Simulation summary

- gallium(III) oxide in Pnma: DFT (PBEsol) volume 10.5 Å3/atom [experiment: Ga2O3 (C2/m): volume 10.44 Å³/atom (273 K, diffraction)]
- Mg8UO4(SO4)7 in Cmm2: r2SCAN0 volume 11.2 Å3/atom
- Sr2IrO3 in Immm: DFT (r2SCAN) volume 15.1 Å3/atom
- CoNiZnGa5 in Pmn21: r2SCAN+rVV10 volume 15.0 Å3/atom
- CdAl2SiAs4 in I-42m: r2SCAN+rVV10 volume 23.1 Å3/atom
- Mo3Ni11C2 in Cmmm: DFT (r2SCAN) volume 11.2 Å3/atom
- Ti35N36 in P3m1: DFT (r2SCAN) volume 9.5 Å3/atom
- RbNbTeO6 in P-4m2: r2SCAN+rVV10 volume 15.0 Å3/atom
- KLaTh2Te4 in R-3m: DFT (PBEsol) volume 33.3 Å3/atom
- bixbyite-type vanadium(III) oxide: DFT (r2SCAN) volume 10.2 Å3/atom [experiment: V2O3 (R-3c): volume 9.88 Å³/atom (diffraction)]
- Ti9Zn8N6 in P-3, treated as non-magnetic: DFT (r2SCAN) volume 12.1 Å3/atom
- Cu4Ga3AlTe8 in P-4: r2SCAN+rVV10 volume 26.9 Å3/atom
- Zn3SbTe2 in Imm2: r2SCAN+rVV10 volume 27.8 Å3/atom
- Na2Sr3(O2)4 in P-1: hybrid DFT (HSE06) volume 14.2 Å3/atom
- MgTiTeO6 in P-31c: DFT (r2SCAN) volume 11.1 Å3/atom
- Ge3I4Br2 in C2/m: r2SCAN+rVV10 volume 33.8 Å3/atom
- Rb3Mg2ZnAs3 in Cmcm: HSE06+D3 volume 28.9 Å3/atom
- La6Ir3O in Cmc21: DFT (r2SCAN) volume 28.3 Å3/atom
- Mg3Hg4Cd8SnS16 in Pm: HSEsol volume 24.5 Å3/atom
- Ag3Ti4S8 in R3m: DFT (r2SCAN) volume 19.4 Å3/atom
- Ti2Ge3Si in C2: DFT (r2SCAN) volume 15.4 Å3/atom
- Na4BiNb3O12 in R-3: DFT (r2SCAN) volume 13.2 Å3/atom
- KLa3Te4 in I4/mmm: r2SCAN+rVV10 volume 34.8 Å3/atom
- SnGeSe2 in R3m: r2SCAN+rVV10 volume 25.1 Å3/atom